formula  symmetry  case  theory  remark  longitudinal speed of sound in a polycrystal [km/s]  transverse speed of sound in a polycrystal [km/s]  elastic Debye temperature [K]  expt.
orthorhombic BaCaTi2O6  Imm2  -  rigid-ion Morse (force field)  doubtful  7.656  4.349  626.0  -
Nb6InSn  Pm-3  -  MACE-MPA-0 (machine-learned potential)  -  4.871  2.679  333.0  -
Cu3Au-type Pt3Sn  -  -  PET-OMAD-S (machine-learned potential)  -  3.967  1.831  243.5  -
rock-salt niobium nitride  -  -  PET-OMat-S (machine-learned potential)  -  6.708  2.938  443.4  Debye temperature 363 K (calorimetric, heat capacity); NbN (hexagonal epsilon-NbN, P63/mmc): longitudinal speed of sound 8.77 km/s (ceramic, 300 K, ultrasonic interferometry), transverse speed of sound 4.91 km/s (ceramic, 300 K, ultrasonic interferometry)
hexagonal HfMn  P-6m2  -  GGA-PBE  not the ground state  3.549  1.668  212.3  -
cubic InCd3  Pm-3m  at the lattice parameters of NbCd3  PET-OMat-S (machine-learned potential)  -  3.427  1.083  135.1  -
cubic ordered Mg0.25Zn0.75Se  Pm-3m  -  GGA-PBE  -  4.655  2.646  322.3  -
fcc silver  -  -  EAM (force field)  -  3.707  1.689  220.0  longitudinal speed of sound 3700 m/s (298 K, approximate typical value), transverse speed of sound 1.6 km/s (isotropic), Debye temperature 225 K (fcc, bulk value)
tetragonal ordered In0.5Al0.5Sb  P-4m2  -  DFT-LDA  -  4.138  2.276  240.3  -
rock-salt PbSe  Fm-3m  -  PET-OMat-S (machine-learned potential)  -  3.024  1.682  179.4  longitudinal speed of sound 3200 m/s (300 K, ultrasonic pulse-echo), transverse speed of sound 1760 m/s (NaCl type), Debye temperature 138 K (cubic, single crystal)
rock-salt indium nitride  -  -  WC  -  6.063  3.477  493.4  InN (wurtzite, P63mc): Debye temperature 660 K (calorimetric, calorimetry)
Ru2FeV  Fm-3m  on the lattice of Ru2FeSn  PET-OMat-S (machine-learned potential)  -  5.467  2.843  383.2  -
face-centered cubic iridium  -  -  GFN1-xTB (tight binding)  -  4.122  2.278  304.6  longitudinal speed of sound 5285 m/s (polycrystal, 293 K), transverse speed of sound 3050 m/s (fcc), Debye temperature 425 K (fcc, 0 K)
cubic Al3RhN  Pm-3m  -  PET-OMat-S (machine-learned potential)  -  6.700  2.946  428.5  -
L12 Pt3Ni  Pm-3m  -  EAM (force field)  -  4.348  1.963  274.2  -
R8 germanium  -  -  GFN1-xTB (tight binding)  -  4.426  2.520  295.7  Ge (Fd-3m): longitudinal speed of sound 5.32 km/s; Ge (cubic, Fd-3m): transverse speed of sound 3.207 km/s (0 K); Ge (phase not stated): Debye temperature 374 K (low-temperature value)